formula  space group  system  theory  remark  result  expt.
AuBa₂O₂F  R3̄m  -  r2SCAN+rVV10  doubtful: it relaxed to a cell whose proportions differ from the given one's by over 8%  volume per atom 21.5 Å^3/atom  -
Ti₂TaSe₆  C2/m  -3.6% biaxial strain in (001), no Poisson relaxation  r2SCAN+SOC  -  electronic DOS in a window of about ±0.2 eV centered on the Fermi energy 0.380 states/eV per atom  -
La3Ag2NiGa2Sn  Imm2  -  MACE-MPA-0 (machine-learned potential)  -  speed of sound (shear waves, polycrystal) 1.833 km/s; Debye characteristic temperature from elastic data 213.0 K  -
Ti₄NbN₅  I4/mmm  -  TM  doubtful: it includes the strain energy of another functional's geometry  heat of formation -1.69 eV atom⁻¹  -
SnSeTe  P2₁/m  -  optB88-vdW  doubtful: it includes the strain energy of another functional's geometry  heat of formation -0.23 eV atom⁻¹  -
TaTiScO₆  P3̄1c  -  DFT-PBEsol  -  calculated minimum direct band gap 3.137 eV  -
Ag₃AsO₃  R3c  -  DFT-r2SCAN  -  effective mass of electrons 1.01 m_0  -
KCsPH₅  Cm  -  DFT-HSE06  -  heat of formation -0.07 eV atom⁻¹  -
ordered Rb₀.₇₅K₀.₂₅InSbH  R3m  -  PET-OMAD-S (machine-learned potential)  -  heat of formation -0.28 eV atom⁻¹  -
ZnHg3Te4  Amm2  -  PET-OMat-S (machine-learned potential)  -  volume per atom 35.0 Å^3/atom  -
neptunium  Im3̄m  -  BEEF-vdW  -  electronic DOS in a window of about ±0.2 eV centered on the Fermi energy 3.724 states/eV per atom; avg. Fermi velocity v_F 2.641 10⁵ m/s; E − E(Pnma) 416.0 meV/atom  -
lead scandium niobate  C2/m  -  DFT-HSE06  -  heat of formation -2.40 eV atom⁻¹  -
α-cristobalite GeO2  P41212  -  BEEF-vdW  -  elastic stiffness coefficient c33 36.18 GPa; elastic stiffness coefficient c44 44.59 GPa; Hill-averaged Poisson ratio 0.125; longitudinal wave velocity of the polycrystalline aggregate 3.994 km/s; speed of sound (shear waves, polycrystal) 2.614 km/s; Debye characteristic temperature from elastic data 342.1 K  GeO2 (amorphous): Poisson's ratio 0.192, Debye temperature 307 K (from elastic constants, sound velocities); GeO2 (rutile, P42/mnm): longitudinal speed of sound 8.56 km/s (293 K, Hill average of single-crystal elastic constants, ultrasonic pulse), transverse speed of sound 4.9 km/s (298 K)
Mn₂SbBi  R3̄m  -  SOGGA  -  volume per atom 21.2 Å^3/atom  -
scandium aluminate  P2₁/m  -  MACE-MPA-0 (machine-learned potential)  -  volume per atom 12.2 Å^3/atom  ScAlO3 (Pnma): volume 9.30 Å³/atom (diffraction)
AlIr₆Sc₅  Immm  -  PET-OMat-S (machine-learned potential)  -  heat of formation -0.99 eV atom⁻¹  -
NiRuSi  P4/nmm  -  rMS-RPBEl  -  volume per atom 12.2 Å^3/atom  -
AuScBaSe₃  P2₁/m  -  rSCAN  doubtful: it includes the strain energy of another functional's geometry  heat of formation -1.60 eV atom⁻¹  -
PbCo₂Mg  P4/mmm  lattice fixed to that of MgCo₂Sn  DFT-PBEsol  -  electronic DOS in a window of about ±0.2 eV centered on the Fermi energy 0.553 states/eV per atom; avg. Fermi velocity v_F 2.299 10⁵ m/s; arithmetic mean of the Voigt and Reuss shear moduli 74.83 GPa; Hill Young's modulus E_H 195.3 GPa; elastic stiffness coefficient c11 268.2 GPa; elastic stiffness coefficient c12 74.01 GPa  -
C2N2O6S2  C2/c  at 6 GPa  SevenNet-0+D3(BJ) (machine-learned potential)  without LO-TO splitting  top zone-centre optical mode 1595 cm-1  -
Li2MgCl4  Cmmm  -  RS-DDH  -  calculated E_gap 8.77 eV  -
Ba₂SiO₂S₂  P2₁/m  -  GW (G₀W₀@r2SCAN)  -  calculated E_gap 5.16 eV  -
Sn₂Y  Cmcm  biaxially strained by +1.2% in the (001) plane  DFT (LDA)  -  electronic DOS in a window of about ±0.2 eV centered on the Fermi energy 0.440 states/eV per atom; E(ε) − E(0) 2.575 meV/atom; average in-plane stress (tensile positive) 1.370 GPa  -
titanium dioxide(B)  C2/m  under uniaxial strain of +1% in the [100] direction  DFT-PBEsol  -  effective mass of electrons 2.03 m_0  unstrained TiO2 (anatase, I41/amd): electron mass 1 m_e (approximate)
Hf₃VS₄Te₄  P3m1  -  r2SCAN+rVV10  -  heat of formation -1.27 eV atom⁻¹  -
ordered Ba₀.₅Ca₀.₅TiO₃  Pmm2  biaxially strained by +2.4% in the (100) plane  MACE-MPA-0 (machine-learned potential)  -  volume per atom 13.1 Å^3/atom  -
Mn2Ge  P63/mmc  -1% uniaxial strain along [0001]  mBEEF  doubtful  E(ε) − E(0) 1.881 meV/atom; axial stress under uniaxial loading (tensile positive) -3.120 GPa  -
HfRb₄S₄  I4̄2m  under an applied pressure of 2 GPa  DFT-HSE06  -  calculated minimum direct band gap 3.768 eV  -
Zr5Ru4In  P4/mmm  +2.4% uniaxial strain along [100]  DFT (LDA)  doubtful  electronic DOS in a window of about ±0.2 eV centered on the Fermi energy 0.404 states/eV per atom  -
ordered Si₀.₅Sn₀.₅  P3m1  biaxially strained by -1.5% in the (0001) plane  DFT-PBEsol  -  hole eff. mass (directional harmonic avg.) 0.114 m_0; E(ε) − E(0) 5.731 meV/atom; average in-plane stress (tensile positive) -2.295 GPa  -
ZrCaLi₂As₄  P4mm  biaxially strained by +1.5% in the (110) plane  LAK  -  calculated E_gap 0.00 eV  -
Fe₇Ti₂  Fmmm  -  DFT (LDA)  -  magnetization M 1.07 μB/atom  -